Calculated properties

HSE06 hybrid DFT run on Cs2KAl3F12 (R-3m) finished: theoretical minimum vertical gap between the valence and conduction bands = 9.43 eV
r2SCAN+rVV10 run on Ba2BeBiN (Cmcm) finished: formation energy from the elements = -0.90 eV atom⁻¹
GGA-PBE run on TbCoSi2 (Cmcm) finished: density = 6.94 g/cm³, E_compound − E_competing phases = -5 meV atom⁻¹, density of states at the Fermi energy = 0.50 per eV per atom
HSE06 hybrid DFT run on Ba4InNbO8 (P4/nmm) finished: theoretical minimum vertical gap between the valence and conduction bands = 4.16 eV
HSE06 hybrid DFT run on CaSb2O4 (I4/mmm) finished: theoretical energy gap = 1.79 eV
r2SCAN meta-GGA run on InSnCl3 (P63mc) finished: mean atomic volume = 49.3 Å³ per atom
r2SCAN+rVV10 run on Fe3Br2Cl4 (P31m) finished: magnetic moment per atom = 0.00 μB/atom
GGA-PBE run on MgMoN2 (P63/mmc) finished: mean atomic volume = 9.8 Å³ per atom [expt.: volume = 9.68 Å³/atom (298 K, diffraction)]
r2SCAN meta-GGA run on thallium hexachlorostannate (Fm-3m) finished: mean atomic volume = 28.0 Å³ per atom [expt.: volume = 27.53 Å³/atom (diffraction)]
r2SCAN+rVV10 run on LaMgSnI (P-3m1) finished: mean atomic volume = 34.7 Å³ per atom
GGA-PBE run on Ce2Ir6B3 (Pmm2) finished: formation energy from the elements = -0.66 eV atom⁻¹
r2SCAN meta-GGA run on barium iodate (C2/c) finished: reaction energy for O2 evolution = 1.33 eV per molecule, first-stage gravimetric O2 release capacity = 11.8 %
r2SCAN meta-GGA run on GdCuGe (P-6m2), element: H finished: average binding energy of interstitial H = 0.27 eV atom⁻¹, volumetric swelling on hydrogen uptake = -1.8 %, energy of the H-filled structure relative to competing phases = 51 meV atom⁻¹, volume expansion per absorbed hydrogen atom = -1.1 Å3, mean binding energy of the H atoms taken up on filling = 0.27 eV
r2SCAN meta-GGA run on Ca3HgTl (Pmc21) finished: mean atomic volume = 31.0 Å³ per atom
r2SCAN meta-GGA run on potassium calcium fluoride (Pm-3m) finished: formation energy from the elements = -3.69 eV atom⁻¹
r2SCANh run on mercuric sulfate (C2) finished: theoretical minimum vertical gap between the valence and conduction bands = 4.72 eV, density = 5.29 g/cm³ [expt.: HgSO4 (orthorhombic, Pmn21): density = 6.47 g/cm³ (298 K)]